SrCoF5 (space group P2_1/c, #14) / HSE06 / computed energy gap: 4.12 eV
Cu2BeSnTe4 (space group I-4, #82) / HSE06+D3 / computed energy gap: 0.91 eV
KBaGdWO6 (space group F-43m, #216) / HSE06 / computed energy gap: 3.87 eV
ZrSnO4 (space group P2/c, #13) / HSEsol / computed energy gap: 5.36 eV
Sr2GeSe2S2 (space group Ama2, #40) / HSE06 / computed energy gap: 3.21 eV
CrPt5 (space group Cmmm) / r2SCAN+rVV10 / computed energy gap: 0.00 eV
MgHgSe2 (space group I-42d, #122) / DD-r2SCANH with spin-orbit coupling / computed energy gap: 1.94 eV
Mg2ZnTe3 (space group Cc, #9) / HSE06 / computed energy gap: 2.92 eV
rock salt YN / HSE06 / computed energy gap: 1.10 eV; vs experimental value: band gap 1.5 eV
Cu2CdGeTeSe3 (space group Cm, #8) / HSE06 / computed energy gap: 0.79 eV
Ba2Sc2O5 (space group Ima2, #46) / HSE06 / computed energy gap: 4.21 eV
NaAlP2S6 (space group P-31c) / r2SCAN / computed energy gap: 3.02 eV
BaAu2SiS4 (space group I222, #23) / HSE06 / computed energy gap: 1.68 eV
Ba4Ti3O10 (space group Fmm2, #42) / G0W0 with spin-orbit coupling / computed energy gap: 4.16 eV
1T-HfSe2 (space group P-3m1) / optB86b-vdW / computed energy gap: 0.33 eV; vs experimental value: band gap 1.0 eV (295 K, scanning tunnelling spectroscopy)
Zn4Sn2O7(O3) (space group Imm2, #44) / HSE06 / computed energy gap: 2.49 eV
Sr3Sc4O9 (space group R3, #146) / HSE06 / computed energy gap: 5.09 eV
YbSe2 (space group P4/nmm, #129) / HSE06 / computed energy gap: 0.00 eV
SrPdTeO6 (space group P312, #149) / HSE06 / computed energy gap: 3.54 eV
InAlTe3 (space group Cc, #9) / TASK / computed energy gap: 1.86 eV
Cs2Pt3Se4 (space group Fmmm, #69) / HSE06 / computed energy gap: 2.22 eV
Y2Te3 (space group Fddd) / HSE06 / computed energy gap: 1.22 eV
Sc3Mg2Pd3 (space group P6_3/mcm, #193) / r2SCAN / computed energy gap: 0.00 eV
MnCo3Si4 (space group R3, #146) / r2SCAN / computed energy gap: 0.00 eV
chalcopyrite MgGeAs2 / HSE06 with spin-orbit coupling / computed energy gap: 1.51 eV
moganite (SiO2) / HSE06 / computed energy gap: 7.90 eV; vs experimental value: SiO2 (amorphous, fused silica): band gap 9.0 eV (298 K)
Si2Se (space group Cmcm, #63) / r2SCAN+rVV10 / computed energy gap: 0.00 eV
bismutocolumbite (BiNbO4) / HSE06 / computed energy gap: 4.43 eV; vs experimental value: band gap 3.08 eV (powder, diffuse reflectance)
Ag2CdGeTe4 (space group I-4, #82) / HSE06 / computed energy gap: 0.82 eV
InSbTe3 (space group R3m, #160) / HSE06 / computed energy gap: 0.31 eV
ZrOTe (space group P4/nmm) / DD-r2SCANH with spin-orbit coupling / computed energy gap: 1.18 eV
Ge3P4 (space group P-43m) / evGW0 / computed energy gap: 0.89 eV